First-principles data

* CuV2O4 (Fd-3m): PBEsol (remark: not the ground state) cell volume per atom 10.0 Å3/atom
* ZrZnAl2 (P4/mmm): HSE06 cell volume per atom 16.8 Å3/atom
* ZrNi2Si2 (I4/mmm): SevenNet-l3i5 (machine-learned potential) cell volume per atom 13.8 Å3/atom [lab value: volume 13.61 Å³/atom (diffraction)]
* BBr3 (P63/m): vdW-DF-cx cell volume per atom 27.4 Å3/atom [lab value: volume 30.65 Å³/atom (diffraction)]
* Ba2BiNbO6 (R-3), (0001) plane strained biaxially by -2%: r2SCAN cell volume per atom 15.5 Å3/atom
* Sc6Zn2HgAl3 (Cmmm): PET-OMAD-S (machine-learned potential) cell volume per atom 18.9 Å3/atom
* Sc2ZrAlC (P4/mmm): MS1 cell volume per atom 18.4 Å3/atom
* SiSSe (Cmmm): HSE06+D3(BJ) cell volume per atom 23.4 Å3/atom
* AsSCl (P21/m): rVV10 cell volume per atom 23.7 Å3/atom
* Ta3Mo2 (R-3m): HSE06 cell volume per atom 16.9 Å3/atom
* Ag7Sn (Fm-3m): HSE06 cell volume per atom 18.3 Å3/atom
* GaN (P42/mnm): Tersoff (force field) cell volume per atom 12.2 Å3/atom [lab value: GaN (P63mc): volume 11.52 Å³/atom (diffraction)]
* Na2ClBr (P4/mmm): PBEsol+D3(BJ) cell volume per atom 22.9 Å3/atom
* Ba2Ag2Al (Immm): PBEsol cell volume per atom 28.6 Å3/atom
* Ca2RhAuN (P4/mmm): HSE06 cell volume per atom 19.1 Å3/atom
* wurtzite-kesterite Ag2ZnSnS4, (001) plane strained biaxially by +0.75%: HISS+SOC cell volume per atom 23.2 Å3/atom
* MgPdCuGa (F-43m): SCAN cell volume per atom 14.2 Å3/atom
* LiYSTe (P3m1): r2SCAN cell volume per atom 26.7 Å3/atom
* NbPO5 (P4/nmm), -0.8% biaxial strain in the (100) plane: r2SCAN cell volume per atom 12.0 Å3/atom [lab value: unstrained NbPO5 (P4/n): volume 11.97 Å³/atom (298 K, diffraction)]
* K2NaRhH6 (P-3m1): rev-vdW-DF2 cell volume per atom 16.3 Å3/atom
* Pt2Au (I4/mmm): r2SCAN cell volume per atom 16.0 Å3/atom
* Pt2CuIn (Cmmm): rev-vdW-DF2 cell volume per atom 15.9 Å3/atom
* Nb6AlGa (Pm-3): PET-OMat-S (machine-learned potential) cell volume per atom 17.6 Å3/atom
* RuPt2 (P-3m1): r2SCAN cell volume per atom 14.7 Å3/atom
* In3AlSb3As (Cm): PBEsol cell volume per atom 31.4 Å3/atom
* TaN (Cmcm): HSE12 cell volume per atom 10.6 Å3/atom [lab value: TaN (P6/mmm): volume 11.31 Å³/atom (diffraction)]
* K2LaTlI6 (R3): PBEsol cell volume per atom 47.3 Å3/atom
* GaAl2N2P (Cm), +1.2% biaxial strain in the (100) plane: r2SCAN cell volume per atom 13.6 Å3/atom
* Ba2SrLa3N3O3 (Cm): r2SCAN cell volume per atom 19.4 Å3/atom
* Al3B3As4Sb2 (P3m1), -0.75% biaxial strain in the (0001) plane: SevenNet-l3i5+D3(BJ) (machine-learned potential) cell volume per atom 18.9 Å3/atom
* TiVB4 (P6/mmm), 2 + 2 superlattice: r²SCAN+rVV10 cell volume per atom 8.1 Å3/atom
* PtAg3 (Pm-3m): WC cell volume per atom 16.4 Å3/atom